As measured, PtB (P63/mmc) has a volume of 9.91 Å³/atom (diffraction).
Q: What does WC give for PtB (space group P6_3/mmc, No. 194)?
A: The average volume per atom is 10.9 Å3/atom.